## MgZnO<sub>2</sub> in R-3m, -1% uniaxial strain along [0001]
DFT (PBEsol) results
total (electronic + ionic) dielectric constant: 15.9

## BiInSe<sub>2</sub>Te, free-standing 2D crystal, -1% biaxial strain in its plane
DFT (PBEsol) results
theoretical bandgap energy: 0.79 eV

## IrSi<sub>2</sub> in Fm-3m
DFT (PBEsol) results
N(E) within ~0.2 eV of E<sub>F</sub>: 0.345 states/eV per atom
avg. Fermi velocity v<sub>F</sub>: 8.187 10⁵ m/s

## BaSrAl<sub>7</sub>Ge in P4mm, +1% biaxial strain in the (001) plane
DFT (PBE) results
N(E) within ~0.2 eV of E<sub>F</sub>: 0.338 states/eV per atom
elastic strain energy: 1.097 meV/atom
direction-averaged in-plane stress σ<sub>ip</sub> (positive for tension): 0.872 GPa

## BaPbSn<sub>2</sub>O<sub>6</sub> in P4/mmm, -0.5% uniaxial strain along [001]
PBE0 results
theoretical bandgap energy: 3.52 eV

## TlAlPAs in P3m1
PET-OMat-S (machine-learned potential) results
elastic stiffness coefficient c<sub>44</sub>: 24.51 GPa
VRH Poisson's ratio: 0.290
polycrystalline P-wave velocity: 4.113 km s⁻¹
aggregate shear-wave velocity V<sub>S</sub>: 2.236 km s⁻¹
θ<sub>D</sub> from elastic constants: 251.5 K

## magnesium germanium nitride in P3m1, -0.8% uniaxial strain along [0001]
DFT (PBE) results
elastic strain energy: 0.704 meV/atom
axial stress under uniaxial loading (tensile positive): -1.927 GPa

## bct elemental tin in I4/mmm
WC results
volume: 26.5 Å^3/atom
lab value: volume 29.51 Å³/atom (diffraction)

## CoNi3Ge4 in Pm, -1% uniaxial strain along [001]
DFT (PBEsol) results
volume: 13.0 Å^3/atom

## MoReS<sub>3</sub>Te in P3m1
PBE+D3(BJ) results
lattice parameter a: 3.286 Å
unit cell dimension c: 12.21 Å
mass per unit volume: 7.354 g/cm^3
average nearest-neighbor distance: 2.451 Å
shortest center-to-vertex distance in the Mo coordination polyhedron: 2.409 Å
first-shell Mo bond distance (max.): 2.709 Å

## AgBSi in P6<sub>3</sub>/mmc
DFT-LDA results
N(E) within ~0.2 eV of E<sub>F</sub>: 0.143 states/eV per atom

## BaCoSO in Cmcm, +0.75% uniaxial strain along [010]
DFT (PBEsol) results
volume: 18.4 Å^3/atom

## InGa<sub>2</sub>Al<sub>3</sub>As<sub>6</sub> in Cm, -0.5% biaxial strain in the (001) plane
DFT (PBEsol) results
lattice parameter a: 21.02 Å
lattice constant b: 4.048 Å
unit cell dimension c: 7.049 Å
mass per unit volume: 4.601 g/cm^3
average nearest-neighbor distance: 2.464 Å
shortest center-to-vertex distance in the Ga coordination polyhedron: 2.450 Å

## Sn2Ge2Se3Te in Pm, -0.75% biaxial strain in the (001) plane
DFT (PBE) results
theoretical minimum vertical band gap: 0.520 eV

## SnZnS<sub>2</sub>, free-standing 2D crystal, on the lattice of SnZnSe2
DFT (PBE) results
remark: doubtful
electron affinity: 4.77 eV

## In<sub>2</sub>SeS, free-standing 2D crystal, +1.2% biaxial strain in its plane
DFT (PBE) results
remark: without LO-TO splitting
highest-frequency Γ mode without LO–TO splitting: 254 cm⁻¹